crystal & space group & system & method & remark & highest optical phonon frequency at Γ [1/cm] & experimental value \\
\hline
CdPb$_6$STe$_6$ & #160 & +1.5% biaxial strain in the (0001) plane, other dimensions held & DFT (PBEsol) & without LO-TO splitting & 177 & - \\
SnBa$_6$S$_8$ & #225 & - & PET-MAD-S 1.6 (machine-learned potential) & without LO-TO splitting & 246 & - \\
Ga$_2$PdAgTi$_2$ & #187 & at 12 GPa & HSE06 hybrid DFT & without LO-TO splitting & 309 & - \\
SnNiAu & #129 & - & MACE-MPA-0 (machine-learned potential) & without LO-TO splitting & 159 & - \\
AlGa$_2$N$_2$As & #8 & - & DFT (PBEsol) & without LO-TO splitting & 642 & - \\
Bi$_3$Sr$_6$IBr$_2$ & #12 & +1.5% biaxial strain in the (001) plane & DFT (PBEsol) & without LO-TO splitting & 130 & - \\
stannite Cu2ZnGeSe4 & I-42m & - & PET-MAD-S 1.6 (machine-learned potential) & without LO-TO splitting & 248 & - \\
BiPTe$_2$S & #10 & - & DFT-LDA & without LO-TO splitting & 272 & - \\
Ga$_4$Mg$_2$Ca & #139 & - & HSE06 hybrid DFT & without LO-TO splitting & 351 & - \\
Mg$_2$SrCs$_2$S$_4$ & #12 & +1.6% biaxial strain in the (001) plane, other dimensions held & MACE-MPA-0+D3(BJ) (machine-learned potential) & without LO-TO splitting & 347 & - \\
CaLi$_2$OTe & #123 & - & SevenNet-l3i5 (machine-learned potential) & without LO-TO splitting & 351 & - \\
InAg$_2$ & #8 & - & DFT (PBEsol) & without LO-TO splitting & 170 & - \\
SnSc$_2$ZnN$_4$ & #82 & - & r2SCAN meta-GGA & without LO-TO splitting & 638 & - \\
bixbyite Ga$_2$O$_3$ & - & - & SevenNet-l3i5 (machine-learned potential) & without LO-TO splitting & 663 & Ga2O3 (beta, monoclinic, C2/m): highest zone-centre phonon = 767.3 cm⁻¹ (293 K, polarized micro-Raman) \\
Ca4Zn3HgAs4 & P1 & - & r2SCAN meta-GGA & without LO-TO splitting & 223 & - \\
CsScS2O8 & P-3m1 & - & SevenNet-0 (machine-learned potential) & without LO-TO splitting & 1203 & - \\